DFT results

| crystal | symmetry | system | theory | remark | result | observed |
|---|---|---|---|---|---|---|
| Cu₂BaAs₂ | P4/nmm, no. 129 | constrained to the BaCu₂Sb₂ lattice | AM05 | - | electronic density of states near the Fermi level (within about 0.2 eV) 0.419 states/eV per atom | - |
| LuAuSSe | R-3m | on the lattice of LuAgSSe | r²SCANh | - | calculated minimum direct energy gap 1.949 eV | - |
| SrCaTi2SnO8 | Cm | - | r2SCAN | doubtful | harmonic average of the effective mass of holes over crystal directions 2.697 m_e | - |
| AlNiMoNb | F4̄3m, no. 216 | - | PBEsol+DMFT | - | calculated electronic band gap 0.00 eV | - |
| BaLa2SnO6 | R3 | +3% uniaxial strain along [0001], other dimensions held | r2SCAN | - | static dielectric constant ε0 20.2 | - |
| AlIn₂YN₄ | Pm, no. 6 | - | SevenNet-l3i5 (machine-learned potential) | without LO-TO splitting | highest phonon wavenumber at q = 0 (without LO–TO splitting) 667 cm⁻¹ | - |
| TiV3C2P2 | P3m1 | - | r2SCAN | - | electronic density of states near the Fermi level (within about 0.2 eV) 0.358 states/eV per atom | - |
| CsRbHg2Bi2 | P4mm | - | r²SCAN-L | - | V/N 39.6 Å^3/atom | - |
| Rb2AgAuSe2 | P-6m2 | - | PET-MAD-S 1.6+D3(BJ) (machine-learned potential) | - | lowest q = 0 optical phonon frequency ν_opt (minus sign if imaginary) 39.75 cm⁻¹ | - |
| CsGeSbBr₆ | P312, no. 149 | - | HSE06+BSE | - | binding energy Eb of the lowest-energy direct exciton 1.029 eV; lowest dipole-allowed exciton energy 2.779 eV | - |
| AlTaHf | Ima2, no. 46 | constrained to the HfTaGa lattice | PBEsol | - | electron-phonon mass enhancement parameter λ 0.361; conduction-electron mean free path at room temperature 4.936 nm | - |
| AlSCl | P3m1, no. 156 | - | rVV10 | - | V/N 23.5 Å^3/atom | - |
| D022 vanadium trialuminide | I4/mmm, no. 139 | +2.25% shear, axes [100] and [001] | HSE06 | - | electronic density of states near the Fermi level (within about 0.2 eV) 0.141 states/eV per atom; E_strain 2.578 meV/atom; shearing stress 2.558 GPa | - |
| Y2Zn4Al3Ga | C222 | - | MACE-MPA-0 (machine-learned potential) | - | ΔHf -0.41 eV atom⁻¹ | - |
| ZnCaBa₂C₄O₁₂ | Pm, no. 6 | - | RS-DDH | - | calculated minimum direct energy gap 7.546 eV | - |
| Ca2PtAu5Al4 | Cmmm | - | PET-OMAD-S (machine-learned potential) | - | θD from elastic constants 260.2 K | - |
| V4AuAlC2 | P-6m2 | - | PET-OMat-S (machine-learned potential) | without LO-TO splitting | highest phonon wavenumber at q = 0 (without LO–TO splitting) 689 cm⁻¹ | - |
| MoTaN₂ | Pmma, no. 51 | - | mBEEF | doubtful: it includes the strain energy of another functional's geometry | ΔHf -0.66 eV atom⁻¹ | - |
| Mn₆N | P3̄1m, no. 162 | under biaxial strain of -1.6% in the (0001) plane | HSE06 | without LO-TO splitting | highest phonon wavenumber at q = 0 (without LO–TO splitting) 675 cm⁻¹ | - |
| Ga₄Sr₃ | Immm, no. 71 | - | HSE06 | - | bulk modulus K 34 GPa | - |
| bcc lithium | - | - | HISS | - | V/N 21.3 Å^3/atom | volume 21.63 Å³/atom (293 K, diffraction) |
| ZrSnS2Se2 | Pm | at 6 GPa | r²SCAN+D3(BJ) | - | V/N 21.7 Å^3/atom | - |
| BiHgZn₂I₃ | Pm, no. 6 | - | LDA | - | V/N 36.6 Å^3/atom | - |
| LiNbO3-type zinc metastannate | R3c, no. 161 | under biaxial strain of +3% in the (112̄0) plane | PBEsol | - | V/N 11.6 Å^3/atom | - |